DFT results

| Compound | Symmetry | Functional | Average volume per atom [A^3/atom] | experimental value |
|---|---|---|---|---|
| TaRh3 | R-3m, #166 | PET-MAD-S 1.6 (machine-learned potential) | 14 | TaRh3 (Pm-3m): volume = 14.38 Å³/atom (diffraction) |
| HfZr4C5 | I4/mmm, #139 | DFT (r2SCAN) | 13 | - |
| Pd2CoNi3Sn8 | P1, #1 | hybrid DFT (HSE06) | 18 | - |
| Ti2C | Pnma, #62 | SevenNet-l3i5 (machine-learned potential) | 13 | - |
| AgInSe2 | P3m1, #156 | DFT (PBEsol) | 28 | AgInSe2 (I-42d): volume = 27.00 Å³/atom (diffraction) |
| Zr2Ti3RuN6 | C2/m | PET-OMat-S (machine-learned potential) | 11 | - |
| Zr8Ga4BC3 | R-3m, #166 | DFT (r2SCAN) | 17 | - |
| K2BeO2 | P2_1/c, #14 | DFT (r2SCAN) | 16 | - |
| Cd3S2Se | P6_3mc, #186 | hybrid DFT (HSE06) | 27 | - |
| Hf3PAs | Cmcm, #63 | DFT (r2SCAN) | 19 | - |
| Li2SrSnSe4 | I-42m, #121 | hybrid DFT (HSE06) | 26 | - |
| MgHg2S3 | Cmc2_1, #36 | DFT (LDA) | 24 | - |
| CsKAc2Cl8 | Imma, #74 | PET-MAD-S 1.6 (machine-learned potential) | 33 | - |
| Y5W2S12 | C2/m, #12 | DFT (r2SCAN) | 23 | - |
| SrPd3Cu2 | P6/mmm, #191 | DFT (r2SCAN) | 17 | - |
| La2Al2Ge | Cmcm, #63 | DFT (r2SCAN) | 26 | - |
| InSb3S2Te4 | P1 | r²SCAN+D3(BJ) | 30 | - |
| ST12 Ge | - | PET-OMAD-S (machine-learned potential) | 20 | volume = 20.45 Å³/atom (diffraction) |
| MgZn3O4 | P2_1/m, #11 | DFT (r2SCAN) | 10 | - |
| PrNi5 | P6/mmm, #191 | DFT (PBEsol) | 13 | volume = 14.17 Å³/atom (diffraction) |
| Ti4SiC2 | Cmcm, #63 | HSEsol | 12 | - |
| Mg2PbGe3Sn2Se8 | C2/m | DFT (PBEsol) | 23 | - |
| Zn2SeS | R3m, #160 | DFT (PBEsol) | 21 | - |
| Sc6Co3As2P | C2, #5 | DFT (r2SCAN) | 17 | - |
| Pb5Sn3S8 | Pmm2, #25 | DFT (r2SCAN) | 26 | - |
| Ti2CrZn | P4/mmm | PET-OMat-S (machine-learned potential) | 15 | - |
| Ba3NbSn2O9 | P-3m1, #164 | DFT (r2SCAN) | 15 | - |
| CdZnTe2 | Cm, #8 | DFT (PBEsol) | 31 | - |
| MgYCo3Cu | R3m, #160 | DFT (r2SCAN) | 15 | - |
| CrMoCN | P3m1, #156 | DFT (r2SCAN) | 9 | - |
| Cd4S3Se | C2/m, #12 | DFT (r2SCAN) | 21 | - |
| PbCd3SnTe5 | Cm, #8 | DFT (r2SCAN) | 30 | - |